First-principles data

With DD-RSH-CAM, we obtain for Ni₂FeTaO₆ (R3, no. 146) a magnetic moment of 0.50 Bohr magnetons per atom.
Calculations on MnS2 (P63mc) (-3.6% biaxial strain in the (0001) plane) with LDA yield a magnetic moment of 0.63 Bohr magnetons per atom.
With SCAN+rVV10, we obtain for Ba₂NiP₂ (I4/mmm, no. 139) a magnetic moment of 0.40 Bohr magnetons per atom.
With mBEEF, we obtain for TaMnRh₆ (P4/mmm, no. 123) a magnetic moment of 0.44 Bohr magnetons per atom.
With PBEsol, we obtain for HfMn2Cu3 (P4/mmm) (on the lattice of HfMn2Zn3) a magnetic moment of 0.00 Bohr magnetons per atom.
As measured, unstrained FeBr2 (P-3m1) has a saturation moment per atom of 1.416 μB (in a saturating field, 4.2 K, magnetization above the metamagnetic transition at 3.15 T). Calculations on FeBr2 (C2/m) (on the lattice of MnBr2) with PBEsol+SOC yield a magnetic moment of 0.00 Bohr magnetons per atom.
Calculations on BaTiRuO6 (P312) with PBEsol yield a magnetic moment of 0.22 Bohr magnetons per atom.
Calculations on FeGa₂Al₆ (P6̄2m, no. 189) (uud state) with PBEsol yield a magnetic moment of 0.01 Bohr magnetons per atom.